DFT results

When SnO2 (P42/mnm) is measured, the volume is 11.97 Å³/atom (diffraction). When rutile SnO2 in P42/mnm is calculated with PBE+D3(BJ), the average volume per atom is 12.4 Å³/atom.
We ran DFT-PBEsol on ZnCdMg2S4 in P4/mmm and found that its average volume per atom is 17.7 Å³/atom.
We ran DFT-PBE on TiNbHfO6 in Imm2 and found that its average volume per atom is 10.3 Å³/atom.
Measurements on MnSi (P213) find a volume of 11.82 Å³/atom (diffraction). When FeSi-type manganese monosilicide is calculated with PET-OMat-S (machine-learned potential), the average volume per atom is 11.6 Å³/atom.
When PdPtFe6 in P4/mmm is calculated with EAM (force field), the average volume per atom is 12.3 Å³/atom.
When Al3NPAs in P3m1 (-1.2% [0001] uniaxial strain) is calculated with PET-OMat-S+D3(BJ) (machine-learned potential), the average volume per atom is 17.3 Å³/atom.
In experiments on Pd (Fm-3m), the volume is 14.71 Å³/atom (diffraction). When palladium in I4/mmm is calculated with DFT-PBEsol, the average volume per atom is 14.7 Å³/atom.
Experimentally, PbF2 (Fm-3m) has a volume of 17.38 Å³/atom (diffraction). We ran DFT-PBE on lead fluoride in Fm-3m and found that its average volume per atom is 17.9 Å³/atom.
As measured, BaSi2 (P6/mmm) has a volume of 26.87 Å³/atom (diffraction). When barium disilicide in P6/mmm is calculated with TPSS, the average volume per atom is 24.7 Å³/atom.
In the lab, unstrained NiAs2 (Pnnm) shows a volume of 16.29 Å³/atom (diffraction). We ran PET-OMat-S (machine-learned potential) on β-nickel diarsenide (+3.6% [010] uniaxial strain) and found that its average volume per atom is 16.8 Å³/atom.
When SnGeSi2O8 in Cmm2 (+0.8% isotropic strain within the (100) plane) is calculated with DFT-PBEsol, the average volume per atom is 9.4 Å³/atom.
We ran DFT-PBE on SnSi5C4Ge2 in P3m1 (-1.2% [1-100] uniaxial strain) and found that its average volume per atom is 14.5 Å³/atom.
Experiment gives AgGaS2 (I-42d) a volume of 21.30 Å³/atom (diffraction). When silver gallium sulfide in Amm2 is calculated with DFT-PBEsol, the average volume per atom is 19.0 Å³/atom.
We ran MACE-MPA-0 (machine-learned potential) on GeZrTi2O8 in P-4m2 and found that its average volume per atom is 10.9 Å³/atom.
When GeSn3S4 in Cm (at p = 2 GPa) is calculated with rev-vdW-DF2, the average volume per atom is 22.9 Å³/atom.
In the lab, AgInTe2 (I-42d) shows a volume of 33.02 Å³/atom (diffraction). We ran DFT-r2SCAN on silver indium telluride in P-4m2 and found that its average volume per atom is 34.0 Å³/atom.